DFT results

Q: What does DFT-PBEsol give for AuSn3 in Pm-3m, No. 221?
A: The crystal density is 9.701 g/cc, the mean nearest-neighbour (NN) spacing is 3.223 Å, the a-axis length is 4.558 Å and the mean bond length between the Au site and its 12 nearest neighbours is 3.223 Å.

Q: What does DFT-PBEsol give for δ-Pd2Al3?
A: The crystal density is 6.185 g/cc, the mean nearest-neighbour (NN) spacing is 2.532 Å, the a-axis length is 4.200 Å, the unit-cell parameter c is 5.163 Å and the mean radius of the first coordination shell around the aluminum site is 2.743 Å.
As measured, it has a density of 6.132 g/cm³ (X-ray) and a = 4.216, c = 5.166 Å (hexagonal, X-ray diffraction).

Task: estimate the DFT-PBEsol result for AuIn2 in Fm-3m, No. 225 (uniaxially strained by +1% along [001]).
Answer: crystal density 10.10 g/cc, mean nearest-neighbour (NN) spacing 2.835 Å, minimum first-shell distance around Au 2.835 Å, largest Au–ligand distance in the first coordination shell 2.835 Å and mean ε_trans -0.437 %
In the lab, unstrained AuIn2 (Fm-3m) shows a density of 10.3 g/cm³.

Task: estimate the DFT-r2SCAN result for ZnCu2Ge in Fm-3m.
Answer: crystal density 8.226 g/cc, mean nearest-neighbour (NN) spacing 2.590 Å, a-axis length 5.982 Å and mean bond length between the Zn site and its 8 nearest neighbours 2.590 Å

Q: What does DFT-PBEsol give for AlCu in Pmmn, No. 59?
A: The crystal density is 5.702 g/cc, the mean nearest-neighbour (NN) spacing is 2.491 Å, the a-axis length is 2.857 Å, the unit-cell parameter b is 3.608 Å, the unit-cell parameter c is 5.116 Å and the mean bond length between the Al site and its 12 nearest neighbours is 2.672 Å.
In experiments on AlCu (body-centered orthorhombic), the density is 5.13 g/cm³.

Q: What does DFT-PBEsol give for α-Sn in Fd-3m, No. 227 ((001) biaxial strain, ε = -3%)?
A: The crystal density is 5.806 g/cc, the mean nearest-neighbour (NN) spacing is 2.807 Å, the minimum first-shell distance around Sn is 2.807 Å, the largest Sn–ligand distance in the first coordination shell is 2.807 Å and the perpendicular strain ε⊥ along the (001) normal is 3.174 %.
Experimentally, unstrained Sn (grey tin, Fd-3m) has a density of 5.75 g/cm³ (293 K).

Task: estimate the DFT-PBEsol result for cubic BAs ((001) biaxial strain, ε = +3%).
Answer: crystal density 4.992 g/cc, mean nearest-neighbour (NN) spacing 2.101 Å, minimum first-shell distance around B 2.101 Å, largest B–ligand distance in the first coordination shell 2.101 Å and perpendicular strain ε⊥ along the (001) normal -1.592 %
Measurements on unstrained BAs (F-43m) find a density of 5.22 g/cm³.

Task: estimate the DFT-PBEsol result for zinc-blende ZnS ((001) biaxial strain, ε = -1.5%).
Answer: crystal density 4.277 g/cc, mean nearest-neighbour (NN) spacing 2.308 Å, minimum first-shell distance around S 2.308 Å and largest S–ligand distance in the first coordination shell 2.308 Å
Experimentally, unstrained ZnS (sphalerite, F-43m) has a density of 4 g/cm³ (natural, 1.18 wt% Fe).

Task: estimate the DFT-PBEsol result for NaAgCl2 in P4/mmm, No. 123.
Answer: crystal density 4.032 g/cc, mean nearest-neighbour (NN) spacing 2.744 Å, mean bond length at the Ag site for 6-fold coordination 2.749 Å and mean bond length at the Na site for 6-fold coordination 2.749 Å

Q: What does DFT-PBEsol give for RuMo in P-3m1, No. 164?
A: The crystal density is 11.35 g/cc, the mean nearest-neighbour (NN) spacing is 2.658 Å, the a-axis length is 2.733 Å, the unit-cell parameter c is 8.909 Å and the mean bond length between the Mo site and its 12 nearest neighbours is 2.761 Å.

Task: estimate the DFT-PBEsol result for Pt in Fm-3m, No. 225 (uniaxially strained by +4.5% along [110]).
Answer: crystal density 21.41 g/cc, mean nearest-neighbour (NN) spacing 2.742 Å, minimum first-shell distance around Pt 2.742 Å, largest Pt–ligand distance in the first coordination shell 2.895 Å and mean ε_trans -1.870 %
When unstrained Pt (native platinum, Fm-3m) is measured, the density is 21.45 g/cm³.

Task: estimate the DFT-r2SCAN result for antiperovskite K3AuO ((001) biaxial strain, ε = -1%).
Answer: crystal density 3.900 g/cc, mean nearest-neighbour (NN) spacing 2.810 Å, minimum first-shell distance around K 2.588 Å, largest K–ligand distance in the first coordination shell 2.624 Å and perpendicular strain ε⊥ along the (001) normal 0.366 %

Q: What does DFT-PBEsol give for NbCu2Ir in P4/mmm?
A: The crystal density is 12.48 g/cc, the mean nearest-neighbour (NN) spacing is 2.620 Å, the a-axis length is 3.706 Å, the unit-cell parameter c is 3.993 Å and the mean bond length between the Cu site and its 12 nearest neighbours is 2.689 Å.

Task: estimate the DFT-PBEsol result for rock-salt LaP in Fm-3m.
Answer: crystal density 5.280 g/cc, mean nearest-neighbour (NN) spacing 2.989 Å, a-axis length 5.979 Å and mean bond length between the P site and its 6 nearest neighbours 2.989 Å
As measured, it has a density of 5.22 g/cm³ and a = 6.01 Å (rock-salt).

Task: estimate the DFT-PBEsol result for B2 PdCu ((001) biaxial strain, ε = -2.4%).
Answer: crystal density 10.91 g/cc, mean nearest-neighbour (NN) spacing 2.564 Å, minimum first-shell distance around Cu 2.564 Å, largest Cu–ligand distance in the first coordination shell 2.564 Å and perpendicular strain ε⊥ along the (001) normal 4.476 %

Q: What does DFT-PBEsol give for Cs3NaCl4 in Pm-3m, No. 221?
A: The crystal density is 3.078 g/cc, the mean nearest-neighbour (NN) spacing is 3.362 Å, the a-axis length is 6.724 Å, the mean bond length at the Na site for 6-fold coordination is 3.362 Å and the mean bond length at the Cs site for 6-fold coordination is 3.362 Å.

Task: estimate the DFT-r2SCAN result for WCSi in I4mm, No. 107.
Answer: crystal density 9.828 g/cc, mean nearest-neighbour (NN) spacing 2.146 Å, a-axis length 2.956 Å, unit-cell parameter c 8.662 Å and mean bond length between the C site and its 10 nearest neighbours 2.556 Å

Q: What does DFT-r2SCAN give for MgCu2S2 in I4/mmm, No. 139?
A: The crystal density is 4.615 g/cc, the mean nearest-neighbour (NN) spacing is 2.503 Å, the a-axis length is 3.507 Å, the unit-cell parameter c is 12.61 Å and the mean bond length between the Mg site and its 8 nearest neighbours is 2.904 Å.

Q: What does DFT-PBEsol give for LiBaF3 in Pm-3m, No. 221 (uniaxially strained by +3% along [001])?
A: The crystal density is 5.321 g/cc, the mean nearest-neighbour (NN) spacing is 2.141 Å, the minimum first-shell distance around F is 1.963 Å, the largest F–ligand distance in the first coordination shell is 2.037 Å and the mean ε_trans is -0.717 %.
Experimentally, unstrained LiBaF3 (Pm-3m) has a density of 5.2 g/cm³.

Q: What does DFT-PBEsol give for C15 Laves phase BaRh2 (remark: doubtful)?
A: The crystal density is 9.750 g/cc.

Task: estimate the DFT-PBEsol result for LaB2C2 in P4/mbm.
Answer: crystal density 5.410 g/cc, mean nearest-neighbour (NN) spacing 1.787 Å, a-axis length 5.382 Å, unit-cell parameter c 3.911 Å and mean bond length between the La site and its 16 nearest neighbours 2.835 Å
Experimentally, it has a = 5.402, c = 3.959 Å (diffraction).

Task: estimate the DFT-PBEsol result for BaPb3Se4 in Pm-3m, No. 221.
Answer: crystal density 7.389 g/cc, mean nearest-neighbour (NN) spacing 3.114 Å, a-axis length 6.228 Å, mean bond length at the Ba site for 6-fold coordination 3.114 Å and mean bond length at the Pb site for 6-fold coordination 3.114 Å

Q: What does DFT-PBEsol give for Sc2Ge in P63/mmc, No. 194?
A: The crystal density is 4.744 g/cc, the mean nearest-neighbour (NN) spacing is 2.799 Å, the a-axis length is 4.732 Å, the unit-cell parameter c is 5.867 Å and the mean bond length between the Ge site and its 11 nearest neighbours is 2.970 Å.

Task: estimate the DFT-PBEsol result for B1 MgTe.
Answer: crystal density 4.902 g/cc, mean nearest-neighbour (NN) spacing 2.952 Å, a-axis length 5.904 Å and mean bond length between the Te site and its 6 nearest neighbours 2.952 Å
When MgTe (wurtzite, P63mc) is measured, the density is 3.85 g/cm³.

Task: estimate the DFT-PBEsol result for La3LuS4 in Pm-3m.
Answer: crystal density 6.447 g/cc, mean nearest-neighbour (NN) spacing 2.851 Å, a-axis length 5.702 Å, mean bond length at the La site for 6-fold coordination 2.851 Å and mean bond length at the Lu site for 6-fold coordination 2.851 Å

Q: What does DFT-PBEsol give for Sr3CdO4 in Pm-3m?
A: The crystal density is 5.718 g/cc, the mean nearest-neighbour (NN) spacing is 2.517 Å, the a-axis length is 5.034 Å, the mean bond length at the Cd site for 6-fold coordination is 2.517 Å and the mean bond length at the Sr site for 6-fold coordination is 2.517 Å.

Task: estimate the DFT-r2SCAN result for TaGe in P63/mmc.
Answer: crystal density 9.676 g/cc, mean nearest-neighbour (NN) spacing 2.542 Å, a-axis length 4.446 Å, unit-cell parameter c 5.084 Å and mean bond length between the Ta site and its 4 nearest neighbours 2.554 Å

Q: What does DFT-PBEsol give for Ta2VN3 in P-62m, No. 189?
A: The crystal density is 11.81 g/cc, the mean nearest-neighbour (NN) spacing is 1.992 Å, the a-axis length is 5.081 Å, the unit-cell parameter c is 2.861 Å and the mean bond length between the V site and its 3 nearest neighbours is 1.917 Å.

Q: What does DFT-PBEsol give for Al3As2Sb in I-4m2, No. 119?
A: The crystal density is 3.911 g/cc, the mean nearest-neighbour (NN) spacing is 2.509 Å, the a-axis length is 4.138 Å, the unit-cell parameter c is 17.49 Å and the mean bond length between the Al site and its 4 nearest neighbours is 2.532 Å.

Q: What does DFT-PBEsol give for face-centered cubic Hf?
A: The crystal density is 13.80 g/cc, the mean nearest-neighbour (NN) spacing is 3.120 Å, the a-axis length is 4.413 Å and the mean bond length between the Hf site and its 12 nearest neighbours is 3.120 Å.
Experiment gives Hf (α, P63/mmc) a density of 13.1 g/cm³ (300 K).

Task: estimate the DFT-PBEsol result for CsCl-type TaMo.
Answer: crystal density 14.07 g/cc, mean nearest-neighbour (NN) spacing 2.769 Å, mean bond length at the Mo site for 8-fold coordination 2.769 Å and mean bond length at the Ta site for 8-fold coordination 2.769 Å

Q: What does DFT-PBEsol give for AgAl in I41/amd, No. 141?
A: The crystal density is 6.891 g/cc, the mean nearest-neighbour (NN) spacing is 2.813 Å, the a-axis length is 3.978 Å, the unit-cell parameter c is 8.214 Å and the mean bond length between the Ag site and its 12 nearest neighbours is 2.844 Å.